{"formula": "Os₄Si₃Ge", "sg": "R3", "case": "fixed V₄Si₃Ge cell", "xc": "r²SCAN", "computed lowest direct bandgap [eV]": 0.636}
{"formula": "Y₂PtTe", "sg": "R3m", "xc": "OFR2", "density of states within about 0.2 eV of the Fermi energy [states/eV per atom]": 0.324, "mean Fermi velocity ⟨vF⟩ [10⁵ m/s]": 3.273}
{"formula": "MgPbSn₂Te₄", "sg": "P2/m", "xc": "PET-OMAD-S (machine-learned potential)", "volume per atom [Å3/atom]": 30.5}
{"formula": "Ge₅SSe₂Te₂", "sg": "R3m", "case": "(0001) biaxial strain, ε∥ = +2%, ε⊥ = 0", "xc": "r²SCAN", "E_strain [meV atom⁻¹]": 7.242, "mean in-plane stress (negative in compression) [GPa]": 2.242}
{"formula": "TaMoIr₂", "sg": "Cmmm", "xc": "PET-OMAD-S (machine-learned potential)", "G_VRH [GPa]": 146.0, "VRH-averaged elastic modulus E [GPa]": 377.4, "VRH Poisson's ratio": 0.293, "aggregate compressional wave velocity VP [km/s]": 5.226, "speed of sound (shear waves, polycrystal) [km/s]": 2.828, "ΘD (elastic) [K]": 380.6}
{"formula": "Pb8Si7C", "sg": "R3m", "xc": "r²SCAN", "ΔHf [eV atom⁻¹]": 0.56}
{"formula": "Mg₆S₂Te₃Se", "sg": "P1", "xc": "r²SCAN", "volume per atom [Å3/atom]": 28.4}
{"formula": "chalcopyrite AgAlS₂", "case": "+1.2% biaxial strain parallel to (001)", "experimental value": "unstrained AgAlS2 (I-42d): band gap 3.13 eV (single crystal, room-temperature gap)", "xc": "DD-PBE0", "computed electronic band gap [eV]": 3.21}
{"formula": "ZrPdSn", "sg": "F-43m", "case": "+2% biaxial strain parallel to (111)", "xc": "evGW@r2SCAN", "computed lowest direct bandgap [eV]": 1.586}
{"formula": "Mg₃CdHg₂S₆", "sg": "C2/m", "xc": "HSE06", "volume per atom [Å3/atom]": 24.4}
{"formula": "ZnWN₂", "sg": "P6₃/mmc", "xc": "PBEsol", "remark": "doubtful: the gap is so narrow that the bands may be inverted", "me* [m_0]": 0.44}
{"formula": "Ta₃NbAs₄", "sg": "C2", "xc": "PBEsol", "bulk modulus K [GPa]": 188}
{"formula": "WTiMoS₆", "sg": "P3m1", "xc": "r2SCAN+rVV10", "density of states within about 0.2 eV of the Fermi energy [states/eV per atom]": 0.178}
{"formula": "Ta₃MoN₄", "sg": "P-6m2", "xc": "LAK", "ΔHf [eV atom⁻¹]": -1.01}
{"formula": "Cs₂AgF₃", "sg": "Immm", "xc": "PBEsol", "me* [m_0]": 0.50}
{"formula": "InNiSb", "sg": "F-43m", "xc": "LDA", "ΔHf [eV atom⁻¹]": -0.13}
{"formula": "ScSbO₄", "sg": "Cmmm", "case": "-1% biaxial strain parallel to (010)", "xc": "r2SCAN0", "computed electronic band gap [eV]": 4.75}
{"formula": "B₄P₂AsSb", "sg": "P-4m2", "case": "-1.5% axial strain in the [001] direction", "xc": "PBEsol", "computed electronic band gap [eV]": 0.48}
{"formula": "PdPtH₆", "sg": "R-3", "xc": "PET-MAD-S 1.6 (machine-learned potential)", "ΔHf [eV atom⁻¹]": 0.14}
{"formula": "MgYNO", "sg": "P4/mmm", "xc": "PBEsol", "bulk modulus K [GPa]": 158}
{"formula": "ZrTaNbRu3", "sg": "P4mm", "xc": "MACE-MPA-0 (machine-learned potential)", "G_VRH [GPa]": 48.34, "VRH-averaged elastic modulus E [GPa]": 133.9, "elastic constant C11 [GPa]": 262.2, "elastic constant C12 [GPa]": 140.9, "elastic constant C13 [GPa]": 165.4, "elastic constant C33 [GPa]": 295.6}
{"formula": "In2Al2PSb3", "sg": "P-4m2", "xc": "PET-OMAD-S (machine-learned potential)", "G_VRH [GPa]": 26.09, "VRH-averaged elastic modulus E [GPa]": 66.63, "elastic constant C11 [GPa]": 90.73, "elastic constant C12 [GPa]": 20.84, "elastic constant C13 [GPa]": 37.81, "elastic constant C33 [GPa]": 73.58}
{"formula": "Ti₂TaSi₂", "sg": "P4/mbm", "xc": "r²SCAN", "300 K lattice-scattering resistivity in the basal plane [micro-ohm cm]": 21.72, "phonon-limited electrical resistivity ρc at 300 K [micro-ohm cm]": 13.84, "electron-phonon coupling constant λ": 0.207, "electron mean free path λ (300 K) [nm]": 10.26}
{"formula": "InAl₃N₄", "sg": "R3m", "case": "+2.4% biaxial strain parallel to (0001)", "xc": "PBEsol", "volume per atom [Å3/atom]": 12.1}